Simulation summary

formula  space group  case  functional  remark  result  observed
orthorhombic BeBrCl  Pbam  uniaxial strain ε = -1% along [001]  PBE+D3(BJ)  -  direction-averaged hole mass mh (harmonic mean) 2.159 m₀; E(ε) − E(0) 0.459 meV/atom; uniaxial stress σ (positive in tension) -0.541 GPa  -
wurtzite AlAs  -  -  HSE06 hybrid DFT  -  calculated energy gap 2.44 eV  AlAs (F-43m): band gap = 2.16 eV (approximate)
trigonal Ni₂PtPdCo₂  P3m1  uniaxial strain ε = -1.6% along [0001]  SevenNet-0 (machine-learned potential)  -  E(ε) − E(0) 3.060 meV/atom; uniaxial stress σ (positive in tension) -4.767 GPa  -
CuAu-ordered AlGaAs₂  P4̄m2  -  DFT (PBE)  doubtful  total (electronic + ionic) dielectric constant 14.2  -
monoclinic ZrHfCr₂N₄  P2/m  lattice parameters set to Cr₂HfTiN₄ values  WC  -  magnetic moment 0.50 μB per atom  -
monoclinic GaScSi₂O₇  C2  -  DFT (PBEsol)  -  ΔEf -2.84 eV atom⁻¹  -
rhombohedral Bi₂CoGeO₆  R3  ε_biax = -2.25% in the (0001) plane  DFT (PBE)  -  magnetic moment 0.30 μB per atom  -
GeZrCSn  R3m  -  rVV10  -  ΔEf 0.17 eV atom⁻¹  -
cubic TaNaO₃  -  uniaxial strain ε = +1.5% along [001]  DFT (PBE)  -  mass per unit volume 6.552 g/cm^3; average distance from each atom to its closest neighbor 2.159 Å; shortest Na nearest-neighbour distance 2.810 Å; longest Na–X distance (X = first-shell neighbor) 2.834 Å; average Poisson strain -0.201 %  unstrained TaNaO3 (Pnma): density = 7.127 g/cm³ (single crystal)
trigonal GeC  P3m1  -  MACE-MPA-0 (machine-learned potential)  -  minimum optical phonon frequency ω_min at the Γ point (imaginary modes negative) 92.69 1/cm  -
orthorhombic SnPbTe₂  Pmm2  -  DFT (PBE)  without LO-TO splitting  top zone-centre optical mode 76 1/cm  Pb0.5Sn0.5Te (alloy, cubic rocksalt, Fm-3m): highest zone-centre phonon = 29.04 cm⁻¹ (5 K, inelastic neutron scattering)
rhombohedral AlBAs₂  R3m  uniaxial strain ε = +1.2% along [11̄00]  DFT (PBE)  -  average Poisson strain -0.215 %  -